Calculated properties

* C12H4N4S3 [Pna2_1], at 1.5 GPa: r2SCAN+D3(BJ) lattice constant a 6.823 Å, unit-cell parameter b 18.43 Å, density ρ 1.936 g/cm3, average nearest-neighbor distance 1.301 Å, d_min(S–first shell) 1.607 Å, distance from sulfur to the furthest atom in its first coordination sphere 1.723 Å [expt.: C12H4N4S3 (Pna21): a = 7.227, b = 18.902, c = 8.36 Å (173 K, diffraction, on the paper's own axes)]
* Pd10Au2SeS [I4/mmm], +2% strain along the [001] axis, no transverse cell relaxation: mTASK electronic DOS in a window of about ±0.4 eV centered on the Fermi energy 0.583 states/eV per atom
* manganese(II) hexafluorotitanate [Fm-3m]: MACE-MPA-0 (machine-learned potential) polycrystalline longitudinal sound velocity 6.709 km s⁻¹, S-wave velocity of the polycrystalline material 3.099 km s⁻¹, Debye characteristic temperature from elastic data 409.6 K
* Ir3PtNi2 [P3m1]: PBEsol net magnetic moment μ 0.25 μB/atom
* Pb6SnSTe6 [R3m]: PET-OMAD-S (machine-learned potential) compression modulus 42 GPa
* TaV3Co4Ge4 [Cm]: r2SCAN density ρ 9.220 g/cm3, average nearest-neighbor distance 2.381 Å, lattice constant a 12.20 Å, unit-cell parameter b 7.312 Å, lattice constant c 9.243 Å, conventional unit cell angle β 131.3 °
* BaCaTa2O6 [P4/mmm]: mBEEF electronic DOS in a window of about ±0.2 eV centered on the Fermi energy 0.240 states/eV per atom
* MnO4 [P2/m], spins antiparallel between neighbouring (010) planes: LDA electronic DOS in a window of about ±0.4 eV centered on the Fermi energy 0.646 states/eV per atom, highest spin magnetic moment among all atomic sites 1.045 μB
* Al2NP [Cm]: HSE03 computed lowest direct band-gap energy E_dir 1.315 eV
* SnMgSe2 [Pmc21], on the lattice of PbMgSe2: HSE06 computed energy band gap 2.11 eV
* Zr4NO [Cmmm]: MS-B86bl electronic DOS in a window of about ±0.4 eV centered on the Fermi energy 0.480 states/eV per atom
* chalcopyrite CdSnP2 [I-42d], +5.4% shear strain between [110] and [001]: r2SCAN hole effective mass (harmonic mean over directions) 0.157 mₑ, E_strain 10.08 meV/atom, shear stress σs 2.338 GPa
* 27H-SiC [P3m1]: Tersoff (force field) cell volume per atom 9.8 A^3/atom [expt.: SiC (R3m): volume = 10.34 Å³/atom (diffraction)]
* VFeCo6 [P-6m2]: PBEsol+SOC (remark: doubtful) computed energy band gap 0.00 eV
* W2VO6 [P4_2/mnm]: r2SCAN compression modulus 267 GPa
* HgZn7S7Se [P3m1]: PBEsol (remark: doubtful: the gap is so narrow that the bands may be inverted) hole effective mass (harmonic mean over directions) 0.255 mₑ